DFT results

## Al3In9S14 in Pm
r²SCAN results
calculated bandgap: 0.00 eV

## CuAl2-type chromium diantimonide
r²SCAN results
calculated bandgap: 0.00 eV
measured: CrSb2 (marcasite/loellingite type, Pnnm): band gap 0.14 eV (200 to 260 K, thermal gap, from slope Eg/2kT, resistivity vs temperature)

## InGaO3 in R-3
PBE results
calculated bandgap: 1.54 eV
measured: InGaO3 (β-Ga2O3 type, C2/m): band gap 3.3 eV (approximate)

## CsCl-type AlRu, (110) slab, 6.4 Å thick
PBE results
calculated bandgap: 0.00 eV
measured: bulk AlRu (Pm-3m): band gap 0 eV (metallic, no gap)

## Pb3S2Se in I4/mmm, (110) slab, 9.0 Å thick
PBEsol results
calculated bandgap: 0.79 eV

## IrCoGeSi in P21, (100) slab, 4.7 Å thick
r²SCAN results
calculated bandgap: 0.00 eV

## titanium orthosilicate in I41md, (110) slab, 4.4 Å thick
PBE results
calculated bandgap: 3.36 eV

## HfGeSn4N8 in Pm
PBEsol results
calculated bandgap: 0.46 eV